DFT results

H5Mg2Rh (space group P4/nmm, No. 129) by r2SCAN => volume 8.9 Å³ per atom
CsLaO3Pb (space group P21/m, No. 11) by r2SCAN+rVV10 => volume 20.9 Å³ per atom
Ba2Pd2Zn (space group Immm, No. 71) by r2SCAN => volume 26.7 Å³ per atom
Na2SrZnBi2 (space group Pmc21) by r2SCAN+rVV10 => volume 29.1 Å³ per atom
Eu2O7Ti2 (space group Fd-3m, No. 227) by r2SCAN => volume 12.1 Å³ per atom [lab value: volume = 12.08 Å³/atom (293 K, diffraction)]
HfMgN4Zr2 (space group P2/m, No. 10) by r2SCAN => volume 11.6 Å³ per atom
RuSi2Y (space group P21/m, No. 11) by r2SCAN => volume 17.6 Å³ per atom
Cu4PdPt4 (space group I4/mmm, No. 139) by r2SCAN => volume 13.7 Å³ per atom
AmBiCaO6Sr (space group P-1, No. 2) by r2SCAN => volume 15.1 Å³ per atom
La5O17Ti5 (space group Pnnm, No. 58) by r2SCAN+U => volume 12.7 Å³ per atom [lab value: La5O17Ti5 (P21/c): volume = 12.55 Å³/atom (293 K, diffraction)]
Au4Ba3Ga2In2 (space group P-3m1, No. 164) by r2SCAN => volume 28.7 Å³ per atom
Mn4AlSnC2 (space group P-6m2) by r2SCAN => volume 12.4 Å³ per atom
Cs2Mg2W3O12 (space group P213) by r2SCAN => volume 17.1 Å³ per atom [lab value: volume = 16.94 Å³/atom (296 K, diffraction)]
Ti2CTe (space group P63/mmc) by r2SCAN => volume 15.1 Å³ per atom
Fe3Ge4Sc2 (space group Fmmm, No. 69) by r2SCAN => volume 15.5 Å³ per atom
C6H16Cl4MnN2 (space group P21/m, No. 11) by r2SCAN+rVV10 => volume 10.0 Å³ per atom [lab value: volume = 10.61 Å³/atom (296 K, diffraction)]